First-principles data

r2SCAN meta-GGA gives CaMg<sub>5</sub>Ga<sub>2</sub> (Immm) an electrical resistivity along the a axis at 300 K of 15 μΩ cm, an electrical resistivity along the b axis at 300 K of 17 μΩ cm and a c-axis resistivity at 300 K of 14 μΩ cm.
r2SCAN meta-GGA predicts that Ag<sub>2</sub>Au<sub>3</sub> (I4/mmm) has an electrical resistivity along the a axis at 300 K of 2.8 μΩ cm and a c-axis resistivity at 300 K of 4.2 μΩ cm.
DFT (PBEsol) predicts that Fe2MnGa (P4/mmm) has an electrical resistivity along the a axis at 300 K of 20 μΩ cm and a c-axis resistivity at 300 K of 23 μΩ cm.
r2SCAN meta-GGA predicts that LaCo2B2 (I4/mmm) has an electrical resistivity along the a axis at 300 K of 26 μΩ cm and a c-axis resistivity at 300 K of 19 μΩ cm. As measured, it has a resistivity of 70 μΩ cm (polycrystal, 300 K, DC four-probe).
r2SCAN meta-GGA gives Hf<sub>4</sub>AlAs (I422) an electrical resistivity along the a axis at 300 K of 39 μΩ cm and a c-axis resistivity at 300 K of 24 μΩ cm.
DFT (PBEsol) predicts that MnAu<sub>4</sub> (I4/m) has an electrical resistivity along the a axis at 300 K of 4.1 μΩ cm and a c-axis resistivity at 300 K of 4.2 μΩ cm.
r2SCAN meta-GGA gives D022 HfAl3 (I4/mmm) an electrical resistivity along the a axis at 300 K of 9.2 μΩ cm and a c-axis resistivity at 300 K of 10 μΩ cm.
r2SCAN meta-GGA gives SmAuAl (Pnma) an electrical resistivity along the a axis at 300 K of 83 μΩ cm, an electrical resistivity along the b axis at 300 K of 38 μΩ cm and a c-axis resistivity at 300 K of 74 μΩ cm.
r2SCAN meta-GGA predicts that Zr<sub>5</sub>CuBi<sub>3</sub> (P6<sub>3</sub>/mcm) has an electrical resistivity along the a axis at 300 K of 87 μΩ cm and a c-axis resistivity at 300 K of 28 μΩ cm.
r2SCAN meta-GGA predicts that MgRh<sub>4</sub>Ga<sub>3</sub> (R-3m) has an electrical resistivity along the a axis at 300 K of 4.3 μΩ cm and a c-axis resistivity at 300 K of 4.6 μΩ cm.
DFT (PBEsol) predicts that TaCrP (Pnma) has an electrical resistivity along the a axis at 300 K of 56 μΩ cm, an electrical resistivity along the b axis at 300 K of 69 μΩ cm and a c-axis resistivity at 300 K of 67 μΩ cm.
r2SCAN meta-GGA gives β-LiSn an electrical resistivity along the a axis at 300 K of 22 μΩ cm and a c-axis resistivity at 300 K of 20 μΩ cm. In the lab, LiSn (P2/m) shows a resistivity of 30.1 μΩ cm (323 K, electrical conductivity).
r2SCAN meta-GGA predicts that YMg<sub>2</sub>Pd<sub>5</sub> (I4/mmm) has an electrical resistivity along the a axis at 300 K of 9.7 μΩ cm and a c-axis resistivity at 300 K of 7.4 μΩ cm.
r2SCAN meta-GGA predicts that V<sub>3</sub>B<sub>2</sub> (P4/mbm) has an electrical resistivity along the a axis at 300 K of 12 μΩ cm and a c-axis resistivity at 300 K of 7.0 μΩ cm. In the lab, it shows a resistivity of 19 μΩ cm.
PBEsol+SOC gives Sr<sub>2</sub>PdPt<sub>3</sub>Al<sub>4</sub> (P-4m2) an electrical resistivity along the a axis at 300 K of 23 μΩ cm and a c-axis resistivity at 300 K of 51 μΩ cm.
r2SCAN meta-GGA predicts that Zr<sub>3</sub>Al<sub>2</sub> (P4<sub>2</sub>/mnm) has an electrical resistivity along the a axis at 300 K of 180 μΩ cm and a c-axis resistivity at 300 K of 69 μΩ cm. When it is measured, the resistivity is 85 μΩ cm (293 K).